formula	space group	case	functional	remark	volume [Å³ per atom]	observed
AlSr2O3H	I4mm	(110) plane strained biaxially by +1.5%	SevenNet-0 (machine-learned potential)	-	13.7	-
diamond cubic Si	Fd-3m	-	r²SCAN	-	20.2	volume = 20.02 Å³/atom (298 K, diffraction)
Cu3GeN	Pm-3m	-	PBEsol	-	12.2	-
InRbO2	R-3m	-	PBEsol	-	15.3	-
NiVLa2O6	R-3	-	HSE06	not the ground state	11.8	-
ordered Rb0.6Na0.4I	Immm	-	PBEsol	-	40.1	-
α-Bi2SeO5	Aem2	-	rVV10	-	16.4	volume = 15.91 Å³/atom (293 K, diffraction)
VNb5	C2/m	-	PBEsol	-	16.8	-